Simulation summary

* LiPtAl2 [#225]: PBEsol lattice constant a 6.037 Å, density 7.728 g/cm³, mean distance to the nearest neighbour 2.614 Å [experimental value: a = 5.991 Å (diffraction)]
* InGaSSe [#8], (001) biaxial strain, ε = -1.5%: r²SCAN+D3(BJ) lattice constant a 10.79 Å, lattice constant b 3.755 Å, lattice constant c 5.020 Å, density 5.127 g/cm³, mean distance to the nearest neighbour 2.445 Å, shortest distance from Ga to its first shell of neighbours 2.359 Å
* Ba2GaNbO6 [#225], (111) biaxial strain, ε = +1.5%: r2SCAN lattice constant a 8.124 Å, density 6.609 g/cm³, mean distance to the nearest neighbour 2.184 Å, shortest distance from Nb to its first shell of neighbours 2.013 Å, longest distance from Nb to its first shell of neighbours 2.013 Å, strain normal to the (111) plane -0.790 %
* BaLaAu2Sn2 [#12]: PBEsol lattice constant a 8.382 Å, lattice constant b 4.839 Å, lattice constant c 8.151 Å, density 9.117 g/cm³, mean distance to the nearest neighbour 3.011 Å, mean distance from Ba to its 14 nearest neighbours 3.737 Å
* Sc2O2S [#164], (0001) biaxial strain, ε = +1.5%: r2SCAN lattice constant a 3.594 Å, lattice constant c 6.197 Å, density 3.688 g/cm³, mean distance to the nearest neighbour 2.245 Å, shortest distance from O to its first shell of neighbours 2.123 Å, longest distance from O to its first shell of neighbours 2.138 Å
* Pb3CdS2Se2 [#166]: HSE06 lattice constant a 4.197 Å, lattice constant c 41.19 Å, density 7.579 g/cm³, mean distance to the nearest neighbour 2.943 Å
* Ca4PCl5 [#12]: r2SCAN lattice constant a 17.50 Å, lattice constant b 4.102 Å, lattice constant c 7.983 Å, density 2.225 g/cm³, mean distance to the nearest neighbour 2.786 Å, β of the conventional cell 106.3 °
* trirutile-type MgTa2O6, -0.8% [110] uniaxial strain: HSE06 lattice constant a 4.703 Å, lattice constant c 9.209 Å, density 7.862 g/cm³, mean distance to the nearest neighbour 1.986 Å, shortest distance from Mg to its first shell of neighbours 2.058 Å, longest distance from Mg to its first shell of neighbours 2.114 Å [experimental value: unstrained MgTa2O6 (P42/mnm): a = 4.719, c = 9.213 Å (polycrystal, X-ray diffraction)]
* RbNaCdF6 [#149]: r2SCAN lattice constant a 5.799 Å, density 3.252 g/cm³, mean distance to the nearest neighbour 2.161 Å, longest distance from F to its first shell of neighbours 2.285 Å
* ilmenite-type ZnSiO3 [#148]: r2SCAN lattice constant a 4.754 Å, lattice constant c 13.79 Å, density 5.222 g/cm³, mean distance to the nearest neighbour 1.813 Å [experimental value: a = 4.746, c = 13.757 Å (ilmenite), density 5.253 g/cm³ (ilmenite, X-ray density, powder X-ray diffraction)]
* Ta2GaC MAX phase [P63/mmc]: r2SCAN lattice constant a 3.105 Å, lattice constant c 13.57 Å, density 13.01 g/cm³, mean distance to the nearest neighbour 2.334 Å [experimental value: a = 3.1, c = 13.57 Å (MAX phase), density 13.05 g/cm³ (theoretical density from lattice parameters)]
* NbSiSb [#129]: r2SCAN lattice constant a 3.654 Å, lattice constant c 8.216 Å, density 7.348 g/cm³, mean distance to the nearest neighbour 2.703 Å
* Al3AsSb2 [#156]: r2SCAN lattice constant a 4.256 Å, lattice constant c 10.43 Å, density 4.054 g/cm³, mean distance to the nearest neighbour 2.567 Å, shortest distance from As to its first shell of neighbours 2.467 Å, longest distance from As to its first shell of neighbours 2.561 Å
* Ba4PtP [P2/m], +1% biaxial strain in the (010) plane: r2SCAN lattice constant a 7.963 Å, lattice constant b 4.603 Å, lattice constant c 8.110 Å, density 4.331 g/cm³, mean distance to the nearest neighbour 3.147 Å, shortest distance from P to its first shell of neighbours 3.162 Å
* ScInGa2N4 [#10], +2% [001] uniaxial strain: r2SCAN lattice constant a 5.409 Å, lattice constant b 3.112 Å, lattice constant c 5.504 Å, density 6.797 g/cm³, mean distance to the nearest neighbour 2.172 Å, shortest distance from N to its first shell of neighbours 2.119 Å
* Al3PSb2 [#119], (110) biaxial strain, ε = -0.5%: r2SCAN lattice constant a 4.202 Å, lattice constant c 17.73 Å, density 3.771 g/cm³, mean distance to the nearest neighbour 2.541 Å, shortest distance from Al to its first shell of neighbours 2.448 Å, longest distance from Al to its first shell of neighbours 2.634 Å
* CsCl-type CoSi: PBEsol lattice constant a 2.753 Å, density 6.922 g/cm³, mean distance to the nearest neighbour 2.385 Å, shortest distance from Si to its first shell of neighbours 2.385 Å, longest distance from Si to its first shell of neighbours 2.385 Å [experimental value: CoSi (cubic, P213): density 6.6 g/cm³]
* HfPtSi [#186]: r2SCAN lattice constant a 4.204 Å, lattice constant c 6.612 Å, density 13.18 g/cm³, mean distance to the nearest neighbour 2.574 Å
* Ta3AlC2 [P63/mmc], +1% uniaxial strain along [0001]: r2SCAN lattice constant a 3.080 Å, lattice constant c 19.39 Å, density 12.38 g/cm³, mean distance to the nearest neighbour 2.307 Å, shortest distance from Ta to its first shell of neighbours 2.189 Å, longest distance from Ta to its first shell of neighbours 2.213 Å [experimental value: unstrained Ta3AlC2 (P63/mmc): a = 3.09, c = 19.135 Å (293 K, diffraction), density 12.2 g/cm³ (theoretical density from lattice parameters)]
* Ag2CdSiS2Se2 [#42]: HSE06 lattice constant a 7.959 Å, lattice constant b 8.171 Å, lattice constant c 11.89 Å, density 4.967 g/cm³, mean distance to the nearest neighbour 2.339 Å
* Na2ThAs2 [#164], (11-20) biaxial strain, ε = +1.2%: HSE06 lattice constant a 4.507 Å, lattice constant c 7.683 Å, density 5.306 g/cm³, mean distance to the nearest neighbour 2.925 Å, shortest distance from Na to its first shell of neighbours 2.901 Å, longest distance from Na to its first shell of neighbours 3.225 Å
* CsRbTe [#129], (001) biaxial strain, ε = +3%: r2SCAN lattice constant a 6.372 Å, lattice constant c 8.542 Å, density 3.313 g/cm³, mean distance to the nearest neighbour 3.814 Å, shortest distance from Rb to its first shell of neighbours 3.768 Å, longest distance from Rb to its first shell of neighbours 3.768 Å
* HgZn3S2Te2 [#160]: r2SCAN lattice constant a 4.133 Å, lattice constant c 41.19 Å, density 5.854 g/cm³, mean distance to the nearest neighbour 2.466 Å
* PbSiGe6 [#82], (001) biaxial strain, ε = +2%: r2SCAN lattice constant a 5.913 Å, lattice constant c 11.41 Å, density 5.586 g/cm³, mean distance to the nearest neighbour 2.496 Å, shortest distance from Pb to its first shell of neighbours 2.695 Å, longest distance from Pb to its first shell of neighbours 2.695 Å
* YRuGeSi2 [#42]: r2SCAN lattice constant a 5.904 Å, lattice constant b 5.907 Å, lattice constant c 10.08 Å, density 6.024 g/cm³, mean distance to the nearest neighbour 2.477 Å, mean distance from Y to its 17 nearest neighbours 3.252 Å
* ReB2 [#166], (10-10) biaxial strain, ε = -1.6%: r2SCAN lattice constant a 2.976 Å, lattice constant c 20.65 Å, density 13.25 g/cm³, mean distance to the nearest neighbour 1.898 Å, shortest distance from Re to its first shell of neighbours 2.146 Å, longest distance from Re to its first shell of neighbours 2.465 Å [experimental value: unstrained ReB2 (hexagonal, P63/mmc): density 12.68 g/cm³ (theoretical density from lattice)]
* NaTbO2 [#141], (001) biaxial strain, ε = -0.5%: PBEsol lattice constant a 4.580 Å, lattice constant c 10.33 Å, density 6.553 g/cm³, mean distance to the nearest neighbour 2.291 Å, shortest distance from Na to its first shell of neighbours 2.310 Å, longest distance from Na to its first shell of neighbours 2.310 Å [experimental value: unstrained NaTbO2 (α-LiFeO2 type, I41/amd): a = 4.631, c = 10.374 Å]
* BeTe [#136]: r2SCAN lattice constant a 6.883 Å, lattice constant c 4.012 Å, density 4.774 g/cm³, mean distance to the nearest neighbour 2.428 Å [experimental value: BeTe (zincblende, F-43m): density 5.09 g/cm³ (calculated density)]
* TiSnTaS6 [#156]: r²SCAN+rVV10 lattice constant a 3.485 Å, lattice constant c 17.64 Å, density 4.832 g/cm³, mean distance to the nearest neighbour 2.484 Å
* Cs2SrOsO6 [#225]: r2SCAN lattice constant a 8.771 Å, density 6.297 g/cm³, mean distance to the nearest neighbour 2.176 Å
* KAgC2 [#123], (110) biaxial strain, ε = -2.25%: HSE06 lattice constant a 4.280 Å, lattice constant c 5.197 Å, density 2.983 g/cm³, mean distance to the nearest neighbour 1.871 Å, shortest distance from K to its first shell of neighbours 3.045 Å, longest distance from K to its first shell of neighbours 3.131 Å
* SrPdPt2O6 [#65]: r2SCAN lattice constant a 7.347 Å, lattice constant b 10.41 Å, lattice constant c 3.219 Å, density 9.176 g/cm³, mean distance to the nearest neighbour 2.056 Å